Calculated properties

DFT-r2SCAN run on V3W13SnAs in I4mm finished: rigidity modulus = 111 GPa, tensile modulus = 284 GPa
DFT-r2SCAN run on Ti5CuAl3 in P63/mcm finished: rigidity modulus = 79 GPa, tensile modulus = 193 GPa
DFT-r2SCAN run on Y9Hf10N20 in P-1, triclinic finished: rigidity modulus = 154 GPa, tensile modulus = 372 GPa
r2SCAN+rVV10 run on InSb-IV in Cmcm, orthorhombic finished: rigidity modulus = 21 GPa, tensile modulus = 55 GPa; vs expt.: InSb (F-43m): shear modulus = 22.1 GPa (isotropic average of measured elastic constants); InSb (zincblende, F-43m): Young's modulus = 61.9 GPa (isotropic polycrystal average)
DFT-r2SCAN run on Ti4Ge2N3 in R-3m, rhombohedral finished: rigidity modulus = 115 GPa, tensile modulus = 288 GPa
DFT-r2SCAN run on Li4Mg2HfZr3N8 in R-3m, rhombohedral finished: rigidity modulus = 127 GPa, tensile modulus = 303 GPa
DFT-r2SCAN run on YGe4 in P-3m1, trigonal finished: rigidity modulus = 50 GPa, tensile modulus = 122 GPa
DFT-r2SCAN run on Sc6Ta2C7 in Fm-3m finished: rigidity modulus = 136 GPa, tensile modulus = 329 GPa
DFT-r2SCAN run on Nd6Mg3O2N2Se6F2 in P-1, triclinic finished: rigidity modulus = 46 GPa, tensile modulus = 118 GPa
r2SCAN+rVV10 run on Cs2Mg19Te20 in P-4m2, tetragonal finished: rigidity modulus = 13 GPa, tensile modulus = 35 GPa
DFT-r2SCAN run on columbite FeNb2O6 finished: rigidity modulus = 63 GPa, tensile modulus = 167 GPa
r2SCAN+rVV10 run on Sr3Cr4P4 in I4/mmm, tetragonal finished: rigidity modulus = 27 GPa, tensile modulus = 67 GPa
r2SCAN+rVV10 run on ScThO3 in Pnma, orthorhombic finished: rigidity modulus = 61 GPa, tensile modulus = 164 GPa
r2SCAN+rVV10 run on Pd2SbTe6 in R-3, rhombohedral finished: rigidity modulus = 26 GPa, tensile modulus = 68 GPa
DFT-r2SCAN run on MgRh3Ga2 in P-3m1, trigonal finished: rigidity modulus = 95 GPa, tensile modulus = 243 GPa
DFT-r2SCAN run on CaPd5 in P6/mmm finished: rigidity modulus = 53 GPa, tensile modulus = 139 GPa
r2SCAN+U run on T′-La2CuO4 in I4/mmm finished: rigidity modulus = 66 GPa, tensile modulus = 170 GPa; vs expt.: La2CuO4 (Cmce): shear modulus = 63 GPa (ceramic, corrected to zero porosity), Young's modulus = 152 GPa (ceramic, corrected to zero porosity)
DFT-r2SCAN run on Sc3SbS6 in C2/m finished: rigidity modulus = 38 GPa, tensile modulus = 93 GPa
r2SCAN+rVV10 run on Cs2Cu3Au3S4 in P-3m1 finished: rigidity modulus = 9 GPa, tensile modulus = 22 GPa
r2SCAN+rVV10 run on K16ZnO2(CN2)7 in C2/m, monoclinic finished: rigidity modulus = 14 GPa, tensile modulus = 38 GPa
DFT-r2SCAN run on AcNiC2 in P4/nmm, tetragonal finished: rigidity modulus = 33 GPa, tensile modulus = 92 GPa
r2SCAN+rVV10 run on NaTi5O4 in R-3m, rhombohedral finished: rigidity modulus = 103 GPa, tensile modulus = 255 GPa
r2SCAN+rVV10 run on ZrTi4WO13 in C2/m, monoclinic finished: rigidity modulus = 57 GPa, tensile modulus = 150 GPa
DFT-r2SCAN run on Y2FeTiO6 in P2_1/c, monoclinic finished: rigidity modulus = 77 GPa, tensile modulus = 203 GPa